First-principles data

compound, symmetry, case, theory, volume [Å³/atom], observed
hexagonal Ni6ZnPb, No. 187, -, MACE-MPA-0 (machine-learned potential), 12.7, -
rhombohedral TaTi3Si4C8, No. 160, external pressure of 6 GPa, r2SCAN meta-GGA, 11.5, -
Zn2Sb2O7, C2/m, -1.2% uniaxial strain along [001], r2SCAN meta-GGA, 14.2, -
rhombohedral ordered Mg0.5Zn0.5O, No. 166, -, DFT-LDA, 9.4, -
rock salt PbPo, -, -, TM, 35.8, volume = 35.77 Å³/atom (diffraction)
hexagonal Sc3Pd2Ga4, No. 174, -, HISS+SOC, 17.3, -
orthorhombic Li3PSe4, No. 31, -2.4% (010) biaxial strain, r2SCAN meta-GGA, 22.6, -
rhombohedral BaCoC2O6, No. 166, ISPIN = 1, r2SCAN meta-GGA, 11.7, -
rhombohedral Y7LuC3N, No. 160, external pressure of 1.5 GPa, PET-OMat-S (machine-learned potential), 21.6, -
triclinic ordered Ge1.5Si0.5C, No. 1, external pressure of 5 GPa, PET-OMAD-S (machine-learned potential), 14.1, -
rhombohedral In4Al3As6Sb, No. 160, -, GGA-PBEsol, 26.8, -
TaMnPd6, P4/mmm, at 5 GPa, r2SCAN meta-GGA, 14.7, -
tetragonal KAlSe2, No. 140, -, PET-MAD-S 1.6 (machine-learned potential), 26.2, -
rhombohedral BiOF, No. 166, external pressure of 6 GPa, PET-MAD-S 1.6 (machine-learned potential), 14.5, BiOF (P4/nmm) at ambient pressure: volume = 14.66 Å³/atom (diffraction)
hexagonal Mn4CuC2As, No. 187, -, BEEF-vdW, 11.3, -
rhombohedral Al4ZrTi2O12, No. 148, uniaxial strain ε = +1.5% along [11-20], rigid-ion Morse (force field), 9.8, -
rhombohedral Sc8ZrN6, No. 148, -, HSE06 hybrid DFT, 14.1, -
tetragonal MnFe11Co4Pd2Ni2, No. 107, -, GGA-PBEsol, 11.5, -
cubic La6Al2NO, No. 225, -, r2SCAN meta-GGA, 26.0, -
hexagonal NbC, No. 187, uniaxial strain ε = -0.8% along [0001], SevenNet-0 (machine-learned potential), 11.9, unstrained NbC (Fm-3m): volume = 11.16 Å³/atom (diffraction)
triclinic SnTeS4, No. 2, +0.5% (100) biaxial strain, rev-vdW-DF2, 24.2, -
tetragonal Y6Cu4AgAu, No. 139, -, HSE06 hybrid DFT, 22.1, -
BeHg3SeTe3, Amm2, at 2 GPa, r2SCAN meta-GGA, 29.3, -
tetragonal MgPt4PdSb, No. 123, -1.5% (001) biaxial strain, r2SCAN meta-GGA, 16.7, -
rhombohedral CeNF, No. 166, -, SevenNet-0 (machine-learned potential), 14.7, -
PdCl2, Pa-3, -, GGA-PBEsol, 18.5, PdCl2 (Pnnm): volume = 23.33 Å³/atom (diffraction)
Sc3RuIr2In3, P-62m, -, PET-OMAD-S (machine-learned potential), 18.1, -
tetragonal SrAu4Bi4, No. 87, -, HSEsol, 26.4, -
monoclinic GaSeF, No. 12, -, SevenNet-0+D3(BJ) (machine-learned potential), 20.2, -
trigonal Nb4CoPtAl6, No. 164, -1.6% (0001) biaxial strain, r2SCAN meta-GGA, 14.8, -
pyrite-type SiN2, -, uniaxial strain ε = +1.2% along [001], GFN1-xTB (tight binding), 7.8, -
BaPd5, F-43m, -, GGA-PBEsol, 18.1, -